DFT results

r2SCAN run on rubidium manganese cobalt fluoride (Rb2MnCoF6) (P4/mmm, #123) finished: magnetic moment per atom = 0.20 μB per atom
LDA run on GeBiSbS4 (R3m, #160) finished: cell volume per atom = 22.5 Å3/atom
PBEsol run on GeZrO4 (R-3m, #166) finished: m_h* (harmonic average over directions) = 0.967 m_0, G_H = 63.76 GPa, VRH-averaged elastic modulus E = 174.4 GPa, C11 = 329.5 GPa, C12 = 178.3 GPa
PBE run on Nd2Fe15Ga2 (R-3m) finished: lattice constant a = 8.500 angstrom, c = 12.57 angstrom
r2SCAN run on Fe3Pt2Ni3 (Pmmm), +1.5% shear strain between [100] and [010] finished: density of states within about 0.2 eV of the Fermi energy = 0.508 states/eV per atom, spin polarisation in the vicinity of the Fermi level = -46.86 %, maximum atom-resolved spin moment = 3.242 μ_B
LDA run on TiVSiGe (Pm) finished: density of states within about 0.2 eV of the Fermi energy = 0.677 states/eV per atom, ⟨v_F⟩ = 3.293 10⁵ m/s
PBEsol run on lanthanum lead bromide (La5Pb3Br) (P63/mcm, #193) finished: formation energy per atom = -0.92 eV atom⁻¹
PBE run on ScB2N3 (Cm, #8), +0.5% isotropic strain within the (001) plane finished: cell volume per atom = 8.9 Å3/atom
r2SCAN run on In3Te2S (I4/mmm), at 1.5 GPa finished: lattice constant a = 4.273 angstrom, c = 17.80 angstrom, theoretical density = 6.454 g cm⁻³, mean nearest-neighbour (NN) spacing = 2.847 angstrom, minimum distance from Te to its nearest neighbors = 2.991 angstrom, distance from Te to its farthest first-shell neighbor = 3.205 angstrom
rSCAN run on PtPdNi4 (R-3m) (remark: doubtful: it includes the strain energy of another functional's geometry) finished: formation energy per atom = 0.34 eV atom⁻¹
PBE run on SmB5P (P4mm, #99), +3.6% uniaxial deformation along [001] finished: magnetic moment per atom = 0.83 μB per atom
vdW-DF2 run on ordered Si0.5Ge2.5N4 (Pm, #6), +1% isotropic strain within the (001) plane (remark: doubtful) finished: m_h* (harmonic average over directions) = 1.895 m_0
PBEsol run on ordered W0.5Mo0.5Te2, sheet, +1% uniaxial strain along the shortest lattice vector finished: N(E_F) = 0.172 states/eV per atom, E(ε) − E(0) = 0.753 meV/atom, in-plane uniaxial stress (+ tensile, − compressive) = 0.735 N/m
SCAN run on molybdenum rhenium selenide (MoReSe4) (P-6m2, #187) finished: density of states within about 0.2 eV of the Fermi energy = 0.582 states/eV per atom, maximum atom-resolved spin moment = 0.001 μ_B
LDA run on ZnSiN2 (R-3m) finished: m_h* (harmonic average over directions) = 0.663 m_0
PBEsol run on KMgP (P4/nmm), -1.5% biaxial strain in the (110) plane (remark: without LO-TO splitting) finished: ω_max(Γ) = 346 cm⁻¹
PBE0@PBE run on RbYCdN2 (P222), -1.2% biaxial strain in the (100) plane finished: calculated E_gap = 1.85 eV
PBE run on lithium palladium iodide (Li2PdI6) (I4/mmm, #139) finished: formation energy per atom = -0.53 eV atom⁻¹
PBEsol run on Sr3MgO4 (P4/mmm), on the lattice of Ca3MgO4 finished: calculated E_gap = 2.42 eV
LDA run on ordered Ge0.125Si0.875 (Pmm2, #25), at 3 GPa finished: cell volume per atom = 19.2 Å3/atom
r2SCAN run on AgIn (Pm-3m), on the lattice of AgCd finished: density of states within about 0.2 eV of the Fermi energy = 0.347 states/eV per atom, ⟨v_F⟩ = 12.37 10⁵ m/s, C11 = 98.01 GPa, C12 = 119.8 GPa, C44 = 8.23 GPa
PBEsol run on C15 ZrV2 (Fd-3m) finished: lattice constant a = 7.254 angstrom, theoretical density = 6.721 g cm⁻³, mean nearest-neighbour (NN) spacing = 2.712 angstrom, minimum distance from V to its nearest neighbors = 2.565 angstrom, distance from V to its farthest first-shell neighbor = 2.565 angstrom; vs measured: a = 7.45 Å, density = 6.4 g/cm³
TPSS run on chromium titanium niobium nitride (CrTiNbN3) (P-3m1, #164), ordered P-3m1 structure with 0% unlike-atom pairs (remark: doubtful: it includes the strain energy of another functional's geometry) finished: energy relative to the ordered P3m1 structure = 19.60 meV/atom
PBE run on ordered NiSe0.5S0.5 (P-6m2, #187), [1-100], [0001] shear strain component = +1.8% (remark: doubtful: the average over energy may be far from the value at the Fermi level itself, and can even change the other way) finished: density of states within about 0.2 eV of the Fermi energy = 0.666 states/eV per atom
LDA run on C15 TaV2 (Fd-3m), -4.5% biaxial strain in the (001) plane finished: calculated E_gap = 0.00 eV; vs measured: unstrained TaV2 (C-15, Fd-3m): band gap = 0 eV (a metal, no gap)
MACE-MPA-0 (machine-learned potential) run on Zn3PAs (Pmm2, #25) finished: cell volume per atom = 19.8 Å3/atom
GW (G0W0@LDA) run on Na3ClI2 (P-3m1, #164), +3% isotropic strain within the (0001) plane finished: calculated lowest direct bandgap = 5.327 eV
HSE06 run on cassiterite (SnO2), +1.5% uniaxial deformation along [100] finished: calculated E_gap = 2.81 eV; vs measured: unstrained SnO2 (rutile, P42/mnm): band gap = 3.8 eV (powder, UV-vis-NIR diffuse reflectance)
r2SCAN run on Sn2Ge3Si7 (Cm), +3% uniaxial strain along [001], other dimensions held finished: density of states within about 0.4 eV of the Fermi energy = 0.163 states/eV per atom, E(ε) − E(0) = 9.980 meV/atom, uniaxial stress σ (positive in tension) = 4.631 GPa
r2SCAN run on scandium gallium aluminum selenide (ScGaAl2Se6) (R3, #146) finished: formation energy per atom = -1.03 eV atom⁻¹
PBE0@PBE run on ordered Sn0.5GeSi1.5N4 (C2, #5) finished: calculated lowest direct bandgap = 4.659 eV
LDA run on ordered Ti0.5Zr0.5Ge (Cmmm, #65), at 5 GPa (remark: doubtful) finished: ⟨v_F⟩ = 3.478 10⁵ m/s